Calculated properties

PET-OMat-S (machine-learned potential) gives TaRuCoAl [P4mm, #99] (remark: without LO-TO splitting) a highest-frequency Γ mode without LO–TO splitting of 358 cm⁻¹.
PET-OMat-S (machine-learned potential) gives Ru3Cu2NiAl6 [Cmmm, #65] (remark: without LO-TO splitting) a highest-frequency Γ mode without LO–TO splitting of 408 cm⁻¹.
PET-OMat-S (machine-learned potential) predicts that a two-dimensional crystal of WMoTe4 (both in-plane lattice constants changed by +0.8%) (remark: without LO-TO splitting) has a highest-frequency Γ mode without LO–TO splitting of 279 cm⁻¹.
Experimentally, SiO2 (P41212) has a highest zone-centre phonon of 1196 cm⁻¹ (powder, infrared spectroscopy). GGA-PBEsol predicts that α-cristobalite SiO2 (remark: without LO-TO splitting) has a highest-frequency Γ mode without LO–TO splitting of 1185 cm⁻¹.